Computed values

DFT-PBEsol gives B₂PAs (R3m) a lattice constant a of 3.288 Å, a lattice constant c of 16.11 Å, a density of 4.210 g/cm³, a mean distance to the nearest neighbour of 1.981 Å, a shortest distance from As to its first shell of neighbours of 2.031 Å and a longest distance from As to its first shell of neighbours of 2.078 Å.

hybrid DFT (HSE06) gives Ga₂Ni₄ZrHf₃Sb₂ (C2) (under uniaxial strain of +1.2% in the [001] direction) a lattice constant a of 8.459 Å, a lattice constant b of 11.86 Å, a lattice constant c of 6.026 Å, a density of 9.738 g/cm³, a mean distance to the nearest neighbour of 2.550 Å and a shortest distance from Sb to its first shell of neighbours of 2.567 Å.

hybrid DFT (HSE06) gives Ni2In-type strontium fluoride (at 3 gigapascals) a lattice constant a of 4.107 Å, a lattice constant c of 5.639 Å, a density of 5.064 g/cm³, a mean distance to the nearest neighbour of 2.500 Å, a shortest distance from Sr to its first shell of neighbours of 2.371 Å and a longest distance from Sr to its first shell of neighbours of 2.371 Å. As measured, SrF2 (Fm-3m) at ambient pressure has a density of 4.24 g/cm³ (293 K).

hybrid DFT (HSE06) gives beta-cesium lead bromide a lattice constant a of 8.272 Å, a lattice constant c of 6.034 Å, a density of 4.663 g/cm³, a mean distance to the nearest neighbour of 3.158 Å, a shortest distance from Pb to its first shell of neighbours of 3.008 Å and a longest distance from Pb to its first shell of neighbours of 3.017 Å. Experimentally, CsPbBr3 (orthorhombic, Pnma) has a density of 4.86 g/cm³.

hybrid DFT (HSE06) predicts that BaCa5O6 (C2/m) has a lattice constant a of 6.062 Å, a lattice constant b of 10.51 Å, a lattice constant c of 6.039 Å, a density of 3.973 g/cm³, a mean distance to the nearest neighbour of 2.364 Å and a β of the conventional cell of 109.6 °.

DFT (r2SCAN) predicts that La4FeCuCo2Ge8 (Cm) (-3% biaxial strain in the (001) plane) has a lattice constant a of 8.406 Å, a lattice constant b of 8.232 Å, a lattice constant c of 8.925 Å, a density of 7.601 g/cm³, a mean distance to the nearest neighbour of 2.554 Å and a shortest distance from La to its first shell of neighbours of 3.122 Å.

DFT (r2SCAN) gives Ga₅InAg (P4/mmm) a lattice constant a of 4.083 Å, a lattice constant c of 8.305 Å, a density of 6.853 g/cm³, a mean distance to the nearest neighbour of 2.889 Å, a shortest distance from Ag to its first shell of neighbours of 2.880 Å and a longest distance from Ag to its first shell of neighbours of 2.887 Å.

DFT-PBEsol predicts that Cu2PdSn (R3m) (at 2.5 GPa) has a lattice constant a of 4.328 Å, a lattice constant c of 21.23 Å, a density of 10.19 g/cm³, a mean distance to the nearest neighbour of 2.573 Å and a mean distance from the Pd site to its first shell of neighbours of 2.790 Å.

DFT (r2SCAN) gives Sc2PdAg (Fm-3m) a lattice constant a of 6.712 Å, a density of 6.682 g/cm³ and a mean distance to the nearest neighbour of 2.906 Å.

DFT (r2SCAN) predicts that AgYBaSe₃ (Cmcm) (-1% isotropic strain within the (001) plane) has a lattice constant a of 4.231 Å, a lattice constant b of 14.07 Å, a lattice constant c of 10.81 Å, a density of 5.893 g/cm³, a mean distance to the nearest neighbour of 2.765 Å and a shortest distance from Ag to its first shell of neighbours of 2.610 Å. Experiment gives AgYBaSe3 (Cmcm) a = 4.239, b = 14.03, c = 10.636 Å (diffraction, on the paper's own axes).

DFT (r2SCAN) predicts that Mn2B (Fddd) (+3% biaxial strain in the (100) plane) has a lattice constant a of 4.029 Å, a lattice constant b of 7.290 Å, a lattice constant c of 14.59 Å, a density of 7.483 g/cm³, a mean distance to the nearest neighbour of 2.123 Å and a shortest distance from B to its first shell of neighbours of 2.082 Å. Measurements on unstrained Mn2B (orthorhombic, FeCrB type, Fddd) find a density of 7.19 g/cm³ (single crystal, X-ray diffraction).

DFT (r2SCAN) gives W₄VGe₃ (I4/mcm) (-0.75% isotropic strain within the (001) plane) a lattice constant a of 9.752 Å, a lattice constant c of 4.920 Å, a density of 14.26 g/cm³, a mean distance to the nearest neighbour of 2.540 Å, a shortest distance from V to its first shell of neighbours of 2.460 Å and a longest distance from V to its first shell of neighbours of 2.561 Å.

DFT-PBEsol predicts that GaPt₂Fe (I4/mmm) (under uniaxial strain of +2% in the [001] direction) has a lattice constant a of 3.874 Å, a lattice constant c of 7.473 Å, a density of 15.27 g/cm³, a mean distance to the nearest neighbour of 2.691 Å, a shortest distance from Pt to its first shell of neighbours of 2.691 Å and a longest distance from Pt to its first shell of neighbours of 2.739 Å.

HSE06+D3 gives C₄H₈N₂O₂Se (P1̄) (at 4.5 gigapascals) a lattice constant a of 5.593 Å, a lattice constant b of 6.391 Å, a lattice constant c of 8.254 Å, a density of 2.344 g/cm³, a mean distance to the nearest neighbour of 1.164 Å and a shortest distance from C to its first shell of neighbours of 1.070 Å.

HSE06+D3 gives C₂₈H₁₆N₂ (C2/c) (at 6 gigapascals) a lattice constant a of 10.01 Å, a lattice constant b of 23.32 Å, a lattice constant c of 6.529 Å, a density of 1.692 g/cm³, a mean distance to the nearest neighbour of 1.155 Å and a shortest distance from C to its first shell of neighbours of 1.072 Å. In the lab, C28H16N2 (C2/c) shows a = 11.053, b = 23.965, c = 7.263 Å (190 K, on the paper's own axes).

DFT (r2SCAN) predicts that AlCu₂Ti (P6₃/mmc) has a lattice constant a of 4.108 Å, a lattice constant c of 7.596 Å, a density of 6.041 g/cm³, a mean distance to the nearest neighbour of 2.485 Å, a shortest distance from Al to its first shell of neighbours of 2.466 Å and a longest distance from Al to its first shell of neighbours of 2.466 Å.